At the HSE06 level, Ca3WO6 in P21/c shows a theoretical smallest valence-to-conduction band gap at the same k-point of 4.905 eV.
At the HSE06 level, orthorhombic magnesium germanium nitride shows a theoretical smallest valence-to-conduction band gap at the same k-point of 4.173 eV. As measured, MgGeN2 (Pna21) has a band gap of 4.28 eV (film, optical transmittance).
At the ωB97X level, wurtzite magnesium selenide (+1.5% uniaxial deformation along [11̄00]) shows a theoretical smallest valence-to-conduction band gap at the same k-point of 7.965 eV. Experimentally, unstrained MgSe (zinc blende, F-43m) has a band gap of 4.05 eV (300 K).
At the DD-PBE0 level, FrRb₂TaO₄ in I4̄2m (+2% biaxial strain parallel to (001)) shows a theoretical smallest valence-to-conduction band gap at the same k-point of 6.562 eV.
At the HSE06 level, Pb₂AlTaO₆ in Pmm2 shows a theoretical smallest valence-to-conduction band gap at the same k-point of 2.510 eV.
At the HSE06 level, coloradoite (mercury telluride) (under 4 GPa) shows a theoretical smallest valence-to-conduction band gap at the same k-point of 0.156 eV. In the lab, HgTe (zincblende, F-43m) at ambient pressure shows a band gap of 0.0 eV (298 K, zero-gap, direct).
According to TASK, zinc blende cadmium selenide in F4̄3m (-0.8% uniaxial deformation along [111]) has a theoretical smallest valence-to-conduction band gap at the same k-point of 1.909 eV. Experimentally, unstrained CdSe (zincblende, F-43m) has a band gap of 1.68 eV (298 K).
At the HSE06 level, Rb₅CuSb₂ in R3̄m shows a theoretical smallest valence-to-conduction band gap at the same k-point of 1.470 eV.